DFT results

Formula, Symmetry, Case, Method, Remark, Result, measured
GaAlAs2, "P-4m2, tetragonal", -, GFN1-xTB (tight binding), -, mean atomic volume 22.8 Å³ per atom, -
BiTaC2, "R3m, rhombohedral", -, PBE+D3(BJ), -, E_f 0.71 eV per atom, -
La2AuAgSb4, "P-4m2, tetragonal", -, r²SCAN, -, calculated band gap E_g 0.00 eV, -
HfTaPd2Si4, "Pm, monoclinic", -, r²SCAN, -, minimum first-shell coordination distance d_min of Pd 2.493 Å; maximum distance from Pd to its first-shell neighbors 2.850 Å, -
Zr3Si3N8, "R3, rhombohedral", +0.5% uniaxial strain along [0001], PBE0@PBE, -, calculated band gap E_g 4.47 eV, -
LiPt7, "Fm-3m, cubic", +1.6% uniaxial strain along [110], GGA-PBE, -, mean atomic volume 15.2 Å³ per atom, unstrained LiPt7 (Fm-3m): volume = 14.41 Å³/atom (diffraction)
InNbO4, "I-4m2, tetragonal", -, PBEsol0, -, calculated smallest direct gap 4.505 eV, -
hcp Ni, "P6_3/mmc, hexagonal", -, GGA-PBE, doubtful, total magnetic moment per atom 0.61 μB/atom, Ni (Fm-3m): saturation moment per atom = 0.6 μB (bulk)
Cd3Zn3Se2Te4, "P3m1, trigonal", +2% uniaxial strain along [1-100], HSE06@PBE, -, calculated band gap E_g 0.80 eV, -
Lu2CuGa8, "P4/mmm, tetragonal", -, GGA-PBE, -, compression modulus 70 GPa, -
CuNiO4, -, "sheet, +3% biaxial strain in its plane", HSE, -, total magnetic moment per atom 0.17 μB/atom, -
Hf3TaSi8, "C222, orthorhombic", -, GGA-PBE, -, E_f -0.50 eV per atom, -
VSeS, "P-6m2, hexagonal", on the lattice of WSeS, optB86b-vdW, -, total magnetic moment per atom 0.27 μB/atom, -
GaYN2, "P3m1, trigonal", -, PET-OMAD-S (machine-learned potential), -, compression modulus 131 GPa, -
SrSnCO, P3m1, -, MACE-MPA-0 (machine-learned potential), without LO-TO splitting, highest phonon wavenumber at q = 0 (without LO–TO splitting) 462 cm-1, -
CsRbSnI6, "F-43m, cubic", -, HSE, -, calculated band gap E_g 0.70 eV, -
CuCoS2, "P-6m2, hexagonal", -, PBE+D3(BJ), -, E_f -0.19 eV per atom, -
LiAlTaP3, "Ama2, orthorhombic", -, PET-MAD-S 1.6 (machine-learned potential), without LO-TO splitting, highest phonon wavenumber at q = 0 (without LO–TO splitting) 423 cm-1, -
HfVO4, "Cmmm, orthorhombic", at 2 GPa, PET-OMat-S (machine-learned potential), -, mean atomic volume 11.4 Å³ per atom, -
Sn2Ge2SeTe3, Cm, -0.75% uniaxial strain along [001], r²SCAN, -, cell parameter a 14.40 Å; cell parameter along the b axis 4.279 Å; c lattice constant 7.777 Å; mass density 5.988 g/cm3; ⟨d_NN⟩ 2.833 Å; minimum first-shell coordination distance d_min of Ge 2.824 Å, -
zinc blende AlAs, -, -, GGA-PBE, -, average ε_∞ 9.538; orientationally averaged refractive index in the long-wavelength limit 3.088; birefringence (n_e − n_o) 0.000, "electronic permittivity = 8.5, refractive index = 3.2 (300 K)"
InGaN2, "P3m1, trigonal", -, SevenNet-l3i5+D3(BJ) (machine-learned potential), -, mean atomic volume 13.6 Å³ per atom, -
Ga2PSb, P-4m2, -, GGA-PBE, doubtful, Hill shear modulus 33.29 GPa; Hill-averaged Young's modulus 83.25 GPa; single-crystal elastic constant C11 101.7 GPa; single-crystal elastic constant C12 27.66 GPa; single-crystal elastic constant C13 37.57 GPa; single-crystal elastic constant C33 91.33 GPa, -
AlBNP, "P3m1, trigonal", on the lattice of AlBNAs, GGA-PBEsol, -, calculated band gap E_g 0.96 eV, -